Simulation summary

Pt2CuAl [P4/mmm]; LAK; volume 14.2 Å³ per atom
Rb2LiRhBr6 [P-3m1], uniaxial [11-20] strain of +3%; DFT (PBEsol); volume 29.8 Å³ per atom
Si4C3Ge [P-43m], biaxially strained by -3% in the (001) plane; DFT (PBEsol); volume 12.1 Å³ per atom
ordered ZnS0.75Se0.25 [Pmm2]; DFT-LDA; volume 19.2 Å³ per atom
Nb4InAlC2 [P-6m2]; DFT (PBEsol); volume 14.9 Å³ per atom
In2Al3As4Sb [Cm]; r2SCAN+D3(BJ)-ATM; volume 25.8 Å³ per atom
Cd2Hg2ZnTe5 [Cm]; r2SCAN meta-GGA; volume 33.9 Å³ per atom
rhombohedral KNbO3 [R3m]; r2SCAN meta-GGA; volume 13.0 Å³ per atom; vs measured: KNbO3 (P4mm): volume = 12.98 Å³/atom (diffraction)